## In3Se2S (Cm)
DFT (LDA) results
mh* (harmonic average over directions): 0.146 m_e

## Zn2SSe (P3m1)
DFT (PBEsol) results
volume: 21 Å³ per atom

## MgScGaO4 (R3m), Au-for-Mg substitution, 1 in 4
DFT (r2SCAN) results
substitution energy E_sub: 7.9 eV

## InGa3PAs2Sb (Pmm2)
MACE-MPA-0 (machine-learned potential) results
bulk elastic modulus: 58 GPa

## MgO (Fm-3m), Au substituting for Mg, 12.5% Au
DFT (PBEsol) results
remark: doubtful: the moment doesn't fit the electron count, so bands are partly filled on this k-mesh
theoretical largest energy gap near the Fermi level: 0.548 eV
theoretical energy separation between the highest filled and lowest empty states: 0.000 eV
experimental value: undoped MgO (Fm-3m): band gap = 7.6 eV

## (001)-oriented tetragonal lead tungstate surface, 6.0 Å film
DFT (PBE) results
surface formation energy: 0.3 J/m2

## zinc oxide (ZnO), (10-10) surface plane, 11.2 Å film
HSE06@PBE results
ionization potential: 7.3 eV
experimental value: ionisation energy = 7.82 eV ((10-10) face)

## ilmenite-type cobalt titanate
WC results
magnetization M: 0.6 μ_B/atom